Computed values

formula; symmetry; case; functional; remark; result; lab value
C-type lutetium pyrosilicate; -; temperature: 300; Boltzmann equation in the hybrid HSE06; -; "mean phonon thermal conductivity at 300 K from Boltzmann transport with the HSE06 hybrid functional 9.61 W/m-K; lattice contribution to the thermal conductivity at 300 K, minimized over direction (Boltzmann equation, HSE06 hybrid functional) 7.73 W/m-K; ratio of κL along the most conductive direction to that along the least conductive at 300 K (Boltzmann transport, HSE06) 1.49; HSE06-BTE average phonon linewidth normalized by frequency at 300 K 1.58 %; proportion of lattice thermal conductivity due to interband phonon tunnelling at 300 K (Boltzmann transport, HSE06) 2.18 %"; thermal conductivity 8.7 W/(m K) (polycrystal, 295 K, steady-state thermoreflectance)
Cs₂N₄O₃; P4̄2₁m, no. 113; -; r2SCAN+rVV10; -; volume per atom 18.7 Å^3/atom; -
Ti₅Ca₄N₉; C2/m, no. 12; (103̄) face; r²SCAN; -; workfunction 2.16 eV; -
Bi₄Cu₂Te; R3̄m, no. 166; -; r2SCAN+rVV10; -; volume per atom 29.6 Å^3/atom; -
Ta₃Ti₃N₇; R3, no. 146; -; r²SCAN; -; volume per atom 10.6 Å^3/atom; -
Be₂ZnTe₃; Imm2, no. 44; -; r2SCAN+rVV10; -; magnetic moment per atom 0.00 μ_B/atom; -
GaBCH₃F₃; P3̄m1, no. 164; (101̄1) face; r2SCAN+D4; perhaps lowered by a distortion; γ_surf 0.04 J/m²; -
Hf₃ScN₄; P4/nmm, no. 129; -; DFT-LDA; -; "D_calc 11.94 g/cm^3; energy above the lowest-energy combination of other phases 23 meV/atom; N(EF) 0.26 per eV per atom"; -